Crystal & Space group & System & Functional & Mean atomic volume [A^3/atom] & lab value \\
\hline
MgAl$_2$O$_4$ spinel & - & -0.8% biaxial strain in the (111) plane & PET-MAD-S 1.6+D3(BJ) (machine-learned potential) & 9.2 & unstrained MgAl2O4 (Fd-3m): volume = 9.87 Å³/atom (diffraction) \\
InAl2NAs2 & I-4m2 & +3% biaxial strain in the (001) plane & SevenNet-0 (machine-learned potential) & 19.6 & - \\
CaZn$_2$GaSi & I4mm, tetragonal & - & PET-OMat-S (machine-learned potential) & 18.7 & - \\
KAlSi & P63/mmc & - & revPBE0 & 29.0 & - \\
ScIn$_2$AuO$_6$ & P-1, triclinic & - & vdW-DF-cx & 12.3 & - \\
Sr$_3$ZnN$_2$O & P4/mmm, tetragonal & - & GGA-PBEsol & 18.1 & - \\
ZrPt$_2$S$_2$Se$_4$ & C2/m, monoclinic & - & rVV10 & 22.6 & - \\
Ir & R-3m, rhombohedral & - & r²SCAN & 14.2 & Ir (Fm-3m): volume = 14.15 Å³/atom (diffraction) \\